According to HSE12s, BaSe3 (Cmcm, no. 63) has a theoretical bandgap of 1.15 eV. Experimentally, BaSe3 (P-421m) has a band gap of 1.6 eV (powder, optical absorption edge). At the evGW@r2SCAN level, BCu2Se4Tl (I-4, no. 82) shows a theoretical bandgap of 0.41 eV. According to r2SCAN meta-GGA, Cl2CuK (R-3m, no. 166) has a theoretical bandgap of 3.43 eV. According to HISS, CGeSi6 (Cm, no. 8) (remark: doubtful) has a theoretical bandgap of 0.35 eV. At the HSE06 hybrid DFT level, Mg2Ni3Si Laves phase shows a theoretical bandgap of 0.00 eV. At the HSE06+D3(BJ) level, CdI4Ta (C2/m, no. 12) shows a theoretical bandgap of 0.00 eV. According to HSE06 hybrid DFT, C11b Cr2Al (I4/mmm) (+0.8% biaxial strain in the (110) plane) has a theoretical bandgap of 0.00 eV. At the HSE06 hybrid DFT level, C3Si2Zr (Pmm2, no. 25) shows a theoretical bandgap of 0.87 eV. According to HSE06 hybrid DFT, φ-AgIn2 (I4/mcm, no. 140) ((001) biaxial strain, ε = -3%) has a theoretical bandgap of 0.00 eV. In the lab, unstrained AgIn2 (C16, I4/mcm) shows a band gap of 0 eV (a metal, no gap). According to HISS, As3SSc4 (Cmmm, no. 65) ((001) biaxial strain, ε = +2%) has a theoretical bandgap of 0.00 eV. At the DFT (PBEsol) level, Al2B3N5 (I-4m2) (at 10 GPa) shows a theoretical bandgap of 2.27 eV. At the DFT-LDA level, VW (Cmme, no. 67) shows a theoretical bandgap of 0.00 eV.